First-principles data

When the O_S defect in rhombohedral tantalum disulfide (R-3m) (dopant: O, 5.56%) is calculated with optB88-vdW (remark: doubtful: a reported test of magnetic order or of stability may not show what is said of it), the electronic density of states near the Fermi level (within about 0.4 eV) is 0.388 states/eV per atom. Experimentally, undoped Gd2O3 (Ia-3) has a band gap of 5.6 eV. We ran r2SCAN on the Sr_Gd defect (site 1 of 2) in cubic gadolinium oxide (Ia-3) (on 1 of 16 sublattice sites) and found that its computed widest gap in the density of states around EF is 3.841 eV and its computed E_LUMO − E_HOMO is 0.000 eV. When Si substituting for B in CsB3H3 (Fm-3m) (1 in 24) is calculated with MACE-MPA-0 (machine-learned potential) (remark: doubtful: the cell's symmetry or starting geometry may have kept it from a lower structure), the substitutional energy is 2.0 eV. When the Sn_Ga defect in rhombohedral GaBPAs (R3m) (-1.2% biaxial strain in the (0001) plane (indexed on the ordered cell), 1 in 7) is calculated with BEEF-vdW (remark: doubtful), the substitutional energy is 2.2 eV. When rhombohedral YSiO (R-3m) is calculated with r2SCAN, the average volume per atom is 17 Å³/atom. We ran HISS on the v_N^{0} defect (site 3 of 3) in hexagonal Ta3V2N5 (P-6m2) (calculated in a cell of 40 atoms) and found that its electronic density of states near the Fermi level (within about 0.4 eV) is 0.134 states/eV per atom. We ran N12 on a two-dimensional crystal of WMoS2Se2 (remark: doubtful) and found that its IP is 4.9 eV. When monoclinic GeSi8C (Cm) is calculated with GFN1-xTB (tight binding), the incompressibility is 93 GPa. When the (100) monoclinic Be2HgZn3S6 surface (C2) (film 16.7 angstroms in thickness) is calculated with HSE06, the average nearest-neighbor distance ⟨dNN⟩ is 2.185 Å, the z_max − z_min of the slab's atomic positions is 15.66 Å and the min. internuclear distance is 2.033 Å. When undoped Ba3SiO (orthorhombic inverse perovskite, Pnma) is measured, the band gap is 0.62 eV (ceramic, 300 K, diffuse reflectance). We ran r2SCAN on the N_O defect in orthorhombic antiperovskite Ba3SiO (on 1 of 8 sublattice sites) and found that its computed widest gap in the density of states around EF is 0.475 eV and its computed E_LUMO − E_HOMO is 0.000 eV. When tetragonal TaNb2Ge2 (P4/mbm) is calculated with BEEF-vdW, the electronic density of states near the Fermi level (within about 0.2 eV) is 0.588 states/eV per atom. We ran PBEsol on the (010) monoclinic VMo4 surface (C2/m) (film 4.4 angstroms in thickness) and found that its WF is 4.5 eV. We ran PBEsol on monoclinic In4S3Se3 (C2) and found that its incompressibility is 71 GPa. We ran PBEsol on a neutral N interstitial in Mg7In (C2/m) (32-atom cell, Mg-rich) and found that its defect formation energy is -0.7 eV. When monoclinic ZnCdO2 (Cm) is calculated with r2SCAN+SOC, the ΔH_mix relative to ZnO (P63mc) and CdO (P63mc) is 6.374 meV per atom. When the V_As^{0} defect (3-fold site) in monoclinic CsMgInAs2 (C2/m) (30-atom simulation cell, with respect to the elemental phases) is calculated with PBEsol (remark: doubtful), the defect formation energy is 1.5 eV. When tetragonal VAgGa (P4/nmm) is calculated with HSEsol, the electronic density of states near the Fermi level (within about 0.4 eV) is 0.298 states/eV per atom. We ran HSE06 on the (001) monoclinic NaFeGe2O6 surface (C2/c) (film 10.5 angstroms in thickness) (remark: not the ground state) and found that its average nearest-neighbor distance ⟨dNN⟩ is 1.788 Å, its z_max − z_min of the slab's atomic positions is 10.53 Å and its min. internuclear distance is 1.661 Å. We ran MEAM (force field) on tetragonal Pt5Al (P4/mmm) and found that its incompressibility is 268 GPa. We ran PBEsol+DMFT on the (101) surface of MnFe2Ni3 (P4/mmm) (4.8 Å film) and found that its maximum dynamically screened moment of a d shell in the paramagnetic state is 3.609 Bohr magnetons and its max. instantaneous d moment is 3.743 Bohr magnetons. When the (100) orthorhombic BeCd2SeTe2 surface (Imm2) (film 8.4 angstroms in thickness) is calculated with HSEsol, the computed minimum direct energy gap is 2.188 eV. We ran r2SCAN on the (311) fluorite-type PtIn2 surface (film 7.7 angstroms in thickness) and found that its WF is 4.4 eV. We ran r2SCAN on the (100) surface of Nb4VGe3 (I4/mcm) (10.0 Å film) and found that its average nearest-neighbor distance ⟨dNN⟩ is 2.598 Å, its z_max − z_min of the slab's atomic positions is 9.238 Å and its min. internuclear distance is 2.507 Å. Measurements on In2S3 (β, I41/amd) find a smallest direct gap of 2.03 eV (300 K, optical). When corundum-type indium sulfide is calculated with HSE12s, the computed minimum direct energy gap is 1.793 eV.